Calculated properties

compound & symmetry & case & theory & remark & result & measured \\
\hline
triclinic Cd2Hg4S3Se2Te & P1 & - & r2SCAN meta-GGA & - & average distance between Te and its 4 nearest neighbours 2.809 Å & - \\
CsRbH2Cl4 & I422 & - & WC & - & lowest zone-centre optic mode frequency (negative when imaginary) 39.10 cm^-1 & - \\
monoclinic ordered LaLuS2Te0.5Se0.5 & C2 & - & HISS & doubtful: the cell and its end members may not have kept one structure & energy relative to the composition-weighted average of Lu4S4TeSe and La4S4TeSe in their C2/m forms 28.67 meV/atom & - \\
CsNaBr2 & R-3m & at 3 GPa & r2SCAN meta-GGA & - & computed lowest direct bandgap 4.849 eV & - \\
tetragonal AlIn2NP2 & I-4m2 & on the lattice of In2AlNAs2 & HSE06 hybrid DFT & - & computed lowest direct bandgap 0.580 eV & - \\
tetragonal strontium gallium oxide (Sr3Ga2O6) & I4/mmm & - & DFT-LDA & without LO-TO splitting & highest optical phonon frequency at Γ 657 cm^-1 & - \\
Zn2Cd2SSe2Te & Cm & - & optB88-vdW & doubtful: it includes the strain energy of another functional's geometry & formation energy per atom -0.61 eV atom⁻¹ & - \\
tetragonal Au-In-Sn compound Au2InSn & I-4m2 & - & DFT-LDA & - & computed VBM–CBM gap 0.00 eV & - \\
CrB-type niobium monoboride & Cmcm & -1.6% biaxial strain in the (001) plane & SevenNet-0 (machine-learned potential) & - & average volume per atom 11.4 Å^3/atom & unstrained NbB (Cmcm): volume 11.39 Å³/atom (diffraction) \\
cubic AsCu3Se4 & P-43m & at 1 GPa & HSE06 hybrid DFT & - & lowest zone-centre optic mode frequency (negative when imaginary) 54.91 cm^-1 & - \\
BaSrBi10 & C2/m & - & HISS & doubtful: it relaxed to a cell whose proportions differ from the given one's by over 8% & D(E) averaged from about 0.4 eV below to about 0.4 eV above EF 0.341 states/eV per atom & - \\
monoclinic Ti-Cr compound TiCr5 & C2/m & - & OFR2 & - & average volume per atom 11.8 Å^3/atom & - \\
rhombohedral ordered In0.25Ga0.25Al0.5N & R-3m & -1% uniaxial strain along [0001] & HSE06 hybrid DFT & - & computed VBM–CBM gap 3.43 eV & - \\
hexagonal Au2SbTe & P-6m2 & on the lattice of Cu2SbTe & GGA-PBEsol & doubtful & mean Fermi velocity ⟨vF⟩ 11.30 10⁵ m/s & - \\
rhombohedral Ti-V-Ni compound Ti2V3Ni & R-3m & - & r2SCAN meta-GGA & - & density 6.040 g/cm^3; mean distance to the closest neighbouring atom 2.579 Å; unit-cell edge length a 4.857 Å; c-axis lattice parameter 12.40 Å; Ti-site bond length averaged over the 16 nearest neighbours 2.921 Å & - \\
hexagonal MoP (molybdenum phosphide) & P-6m2 & -3% biaxial strain in the (11-20) plane & r2SCAN meta-GGA & without LO-TO splitting & highest optical phonon frequency at Γ 437 cm^-1 & unstrained MoP (P-6m2): highest zone-centre phonon 409 cm⁻¹ (single crystal, Raman at room temperature) \\